Simulation summary

compound  symmetry  case  method  remark  result  expt.
GaAl3O6  R3  +1.6% biaxial strain in the (0001) plane  PBE  -  strain normal to the (0001) plane -0.828 %  -
rock-salt ScN  Fm$\bar{3}$m, no. 225  -3% biaxial strain parallel to (001)  PBE  without LO-TO splitting  highest zone-center phonon 374 cm⁻¹  ScN (Fm-3m): highest zone-centre phonon = 340.7 cm⁻¹ (film, spectroscopic ellipsometry)
TaW$_{7}$  P2/m, no. 10  -  PET-OMat-S (machine-learned potential)  without LO-TO splitting  highest zone-center phonon 213 cm⁻¹  -
SbGaAlN$_{3}$  Cc, no. 9  -  HSE06@PBE  -  calculated smallest direct gap 2.755 eV  -
MgAl2O4  R3m  -  SevenNet-0 (machine-learned potential)  -  formation energy -2.97 eV per atom  MgAl2O4 (spinel, Fd-3m): formation enthalpy = -2310.4 kJ/mol (298 K)
SnGeSb4Te8  -  sheet, +1% biaxial strain in its plane  LDA  -  electron effective mass 0.10 electron masses  -
WSeO$_{6}$  Pmma, no. 51  -  PET-OMat-S (machine-learned potential)  doubtful: it relaxed to a cell whose proportions differ from the given one's by over 8%  volume 13.8 Å³ per atom  -
K$_{2}$LiVS$_{4}$  Fddd, no. 70  -2% biaxial strain parallel to (001)  r2SCAN+rVV10  -  hole mass (harmonic mean over directions) 1.645 m_e  -
SrTiO$_{3}$  Imma, no. 74  uniaxial strain ε = -1% along [100]  CHGNet 0.3.0 (machine-learned potential)  -  volume 12.2 Å³ per atom  unstrained SrTiO3 (Pm-3m): volume = 11.91 Å³/atom (diffraction)
Mg$_{6}$LuHf  P$\bar{6}$m2, no. 187  -  PET-OMAD-S (machine-learned potential)  -  elastic constant C44 24.78 GPa  -
Sr$_{2}$NiNbO$_{6}$  Fm$\bar{3}$m, no. 225  -  PBE+U  -  largest spin moment on one atom 1.510 μB  -
W2SSe3  P-3m1  at 1.5 GPa  PBE+D3(BJ)  -  change in volume -2.556 %  -